rev-vdW-DF2 run on PbSrPBr (R3m) finished: electron band mass = 0.26 m_0
SevenNet-l3i5 (machine-learned potential) run on tetragonal F2O2PtSr2 (I4/mmm) (remark: without LO-TO splitting) finished: highest optical phonon frequency at Γ = 521 1/cm
SevenNet-l3i5 (machine-learned potential) run on Ti5FeZn4 (P4/mmm) (remark: doubtful: it relaxed to a cell whose proportions differ from the given one's by over 8%) finished: bulk modulus B_0 = 121 GPa
DFT-PBEsol run on WRu8 (I4/mmm), +4.5% shear strain between [001] and [110] finished: density of electronic states g(E) within roughly 0.2 eV on either side of the Fermi level = 1.078 states/eV per atom, ΔE vs. the undeformed cell = 21.12 meV/atom, shear stress τ = 11.00 GPa
DFT-PBEsol run on tetragonal MoTi2Zr (P4/mmm) finished: V/N = 17 Å³/atom
DFT-PBEsol run on SbGa3P4 (P3m1) finished: V/N = 22 Å³/atom
rSCAN run on cubic Cu2GaMn (Fm-3m), started as Fm-3m finished: net spin moment = 1.0 μ_B/atom
vdW-DF-C09 run on zircon-type scandium orthovanadate, -1.5% biaxial strain in the (110) plane finished: theoretical E_g = 2.7 eV; vs expt.: unstrained ScVO4 (I41/amd): optical gap 3.49 eV (77 K, lowest band of the luminescence excitation spectrum)
DFT (r2SCAN) run on orthorhombic Co2HfZn2Zr (Amm2) finished: density of electronic states g(E) within roughly 0.2 eV on either side of the Fermi level = 0.518 states/eV per atom
HISS run on cubic AlAuHfPd (F-43m) finished: theoretical E_g = 0.0 eV
CAM-B3LYP run on Li4In2Al2Se3S5 (P1) finished: theoretical E_g = 6.3 eV
DFT-PBEsol run on rhombohedral HgNa4P2 (R-3m) finished: heat of formation = -0.3 eV atom⁻¹
DFT-PBEsol run on rock-salt HgS (Fm-3m) finished: heat of formation = -0.1 eV atom⁻¹; vs expt.: HgS (cinnabar, P3121): formation enthalpy -13.9 kcal/mol, or -0.301 eV/atom (red form)
hybrid DFT (HSE06) run on rhombohedral ordered AlP0.5As0.5 (R3m), -1.6% biaxial strain in the (10-10) plane finished: largest Al–ligand distance in the first coordination shell = 2.428 Å, lattice strain perpendicular to the (10-10) planes = 1.073 %
DFT-PBEsol run on HfMnCrO6 (P312) finished: V/N = 10 Å³/atom
hybrid DFT (HSE06) run on tetragonal As2BaCrCu (I-4m2), spins up-up-down finished: theoretical E_g = 0.0 eV
DFT-PBEsol run on cubic perovskite cesium manganese trichloride finished: net spin moment = 0.0 μ_B/atom
MACE-MPA-0 (machine-learned potential) run on hexagonal Cu2GaO4V (P-6m2) finished: elastic tensor component C44 = 26.77 GPa, ν_H = 0.347, longitudinal sound speed in the polycrystalline material = 5.983 km/s, v_t (polycrystal) = 2.894 km/s, elastic-constant Debye temperature T_D = 426.5 K
MACE-MPA-0+D3(BJ) (machine-learned potential) run on R-Nb2O5 (C2/m), +1% biaxial strain in the (010) plane finished: ΔE vs. the undeformed cell = 2.013 meV/atom, average in-plane normal stress (+ tensile, − compressive) = 2.187 GPa
DFT (r2SCAN) run on rhombohedral Ge5SSe2Te2 (R-3m), at 3 GPa finished: change in cell volume = -4.502 %
SCAN+rVV10 run on orthorhombic BC3Fe2 (Fmm2) (remark: doubtful: it includes the strain energy of another functional's geometry) finished: heat of formation = 0.3 eV atom⁻¹
DFT-PBEsol run on monoclinic Li5O4Sb (C2/m) finished: V/N = 11 Å³/atom
SevenNet-l3i5 (machine-learned potential) run on Ti2MoCo6Ni3 (R3m) finished: bulk modulus B_0 = 191 GPa
DFT (LDA) run on trigonal CrNaSe2 (P-3m1), at 4.5 GPa finished: net spin moment = 0.8 μ_B/atom; vs expt.: CrNaSe2 (R-3m) at ambient pressure: saturation moment per atom 0.75 μB (single crystal, in a saturating field, 2 K, SQUID magnetometry)
PET-OMat-S (machine-learned potential) run on Mg3Cu2Hg2P4 (P-3m1) finished: V/N = 18 Å³/atom
DFT-PBEsol run on B2SbAs (Cm), +2% uniaxial strain along [100] finished: directional harmonic mean hole mass ⟨1/m_h*⟩⁻¹ = 0.292 m_0, ΔE vs. the undeformed cell = 4.605 meV/atom, uniaxial stress (tension positive) = 4.693 GPa
hybrid DFT (HSE06) run on cubic Au3V (Pm-3m) finished: net spin moment = 0.8 μ_B/atom
MS-B86bl run on inverse Heusler CoFe2Ge, +2% biaxial strain in the (110) plane finished: net spin moment = 1.3 μ_B/atom; vs expt.: unstrained CoFe2Ge (F-43m): saturation moment per atom 1.35 μB (polycrystal, 5 K, SQUID magnetometry at 5 T)
GW (G0W0 from PBE) run on tetragonal ZrGeO4 (zirconium orthogermanate) (I-4m2) finished: theoretical E_g = 5.0 eV
r²SCAN+D4 run on triclinic O2S2Sb4SeTe (P-1), P-1 order with 100% unlike pairs (remark: doubtful: it includes the strain energy of another functional's geometry) finished: total-energy difference E − E(ordered Cm) = 1.581 meV/atom
hybrid DFT (HSE06) run on monoclinic Au2Pd6W (C2/m) finished: theoretical E_g = 0.0 eV
TM run on orthorhombic CrRh5 (Cmmm) finished: density of electronic states g(E) within roughly 0.2 eV on either side of the Fermi level = 0.938 states/eV per atom, spin polarisation of the electronic states near the Fermi level = 23.22 %, largest on-site spin moment = 1.784 μ_B